Calculated properties

HSEsol run on rhombohedral YTiO₃ (#161) finished: largest spin moment on one atom = 0.714 μB, energy of mixing from Ti2O3 and Y2O3 in the R-3c structure = -23.60 meV/atom; vs experiment: YTiO3 (Pnma): ordered moment 0.753 μB (for Ti, the component along the 7.6 Å axis, at 2 K, by neutron diffraction, on a powder)
DFT (r2SCAN) run on orthorhombic yttrium orthoferrite (#62), (001) face, 7.7-Å-thick slab finished: largest spin moment on one atom = 4.068 μB
SCAN run on rhombohedral Ba₆Ni₅O₁₅ (#155) finished: largest spin moment on one atom = 1.648 μB
DFT (r2SCAN) run on Ruddlesden–Popper Sr₃Ti₂O₇, silver-on-titanium substitution (Ag_Ti), with 10% silver finished: largest spin moment on one atom = 0.381 μB